First-principles data

Compound, Space group, Case, measured, Theory, Remark, Result
rhombohedral ordered GaP0.25As0.75, No. 160, "Bi_As (site 1 of 3), on 1 of 12 sublattice sites", "GaP0.25As0.75 (alloy, F-43m): band gap 1.72 eV (film, photoluminescence)", PBEsol, -, calculated largest spacing between adjacent energy levels near the Fermi level 0.215 eV; calculated energy of the lowest unoccupied state relative to the highest occupied state 0.215 eV
AlCu, -, "(11-20) film, about 8 Å thick, with Sn for the outermost Al", -, PBEsol, doubtful, average DOS within approximately ±0.2 eV of the Fermi level 0.340 states/eV per atom